Simulation summary

## orthorhombic ordered Si₀.₅Ge₀.₅ [Pmma], +1.5% biaxial strain in the (010) plane
DFT (PBEsol) results
strain energy: 5.329 meV atom⁻¹
average in-plane stress (σ_xx + σ_yy)/2 (tensile > 0): 2.637 GPa

## orthorhombic S [Cmcm], at 2 GPa
DFT (LDA) results
volume: 19.6 Å3/atom
expt.: S (Fddd) at ambient pressure: volume = 25.78 Å³/atom (diffraction)